[revPBE+D3] Ga4SnS7 in Pc (remark: D3 may have made this false): volume = 22.5 A^3/atom [experiment: volume = 22.91 Å³/atom (293 K, diffraction)]
[RPBE] α-scandium: volume = 25.7 A^3/atom [experiment: volume = 25.00 Å³/atom (diffraction)]
[rev-vdW-DF2] IrSi3 in P63mc: volume = 15.7 A^3/atom [experiment: volume = 13.57 Å³/atom (diffraction)]
[r2SCAN meta-GGA] caesium iodate in #160: volume = 20.6 A^3/atom [experiment: volume = 20.37 Å³/atom (296 K, diffraction)]
[r²SCAN0] Cu2 Rb1 S4 V1 in #40: volume = 23.1 A^3/atom [experiment: volume = 22.71 Å³/atom (293 K, diffraction)]
[PBE+U] cobalt(II) chromite spinel: volume = 10.7 A^3/atom [experiment: volume = 10.34 Å³/atom (diffraction)]
[revTPSS] thallium bismuth ditelluride in #166: volume = 34.9 A^3/atom
[r²SCANh] Ba4 Na1 O12 Sb3 in #229: volume = 14.2 A^3/atom [experiment: volume = 14.18 Å³/atom (298 K, diffraction)]
[DFT-LDA] Fe3 Y1 in #166: volume = 13.6 A^3/atom
[revPBE] aurous iodide in #138 (remark: it relaxed far from the starting structure): volume = 63.6 A^3/atom [experiment: volume = 32.48 Å³/atom (diffraction)]
[MACE-MPA-0 (a learned potential that was trained on PBE), at its own relaxed structure and not DFT's] potassium metaborate in #167: volume = 15.2 A^3/atom [experiment: volume = 14.37 Å³/atom (diffraction)]
[HSE06+D3] CdI2-type vanadous chloride in #164: volume = 20.6 A^3/atom